crystal	space group	theory	result	expt.
Mn2FeCo2IrAl2	P-4m2	r²SCAN	atomic volume 12.4 A^3/atom	-
thionyl fluoride	P21/c	r2SCAN+rVV10	average S Bader charge 2.69 e; average O Bader charge -1.32 e; average F Bader charge -0.69 e	-
CaYNi2P2	P-3m1	r²SCAN	bare Drude plasma energy 3.78 eV; lowest bare plasma energy over all polarisations 0.58 eV; lowest-energy plasmon 16.42 eV; fraction of incident sunlight absorbed by an opaque specimen 49 %; visible light transmittance of a 10 nm film 38 %; hyperbolic bandwidth 0.16 eV	-
Tl2(HF2)F	Immm	r2SCAN+rVV10	electron effective mass 0.59 m_0	-
Sr5IrAu	C2/c	r²SCAN	average Sr Bader charge 1.05 e; average Ir Bader charge -2.91 e; average Au Bader charge -2.32 e	-
CdC6O4Cl2·3H2O	C2/c	r2SCAN+rVV10	atomic volume 10.9 A^3/atom	volume 11.47 Å³/atom (293 K, diffraction)
BN	F-43m	r²SCAN	average Bader volume of B 1.5 Å^3; average Bader volume of N 10.3 Å^3	-
Tb5Au2Sb	I4/mcm	r²SCAN	elastic stiffness constant C11 102 GPa; elastic stiffness constant C12 52.4 GPa; elastic stiffness constant C13 56.5 GPa; elastic stiffness constant C33 90.1 GPa; elastic stiffness constant C44 40.2 GPa; elastic stiffness constant C66 20.0 GPa	-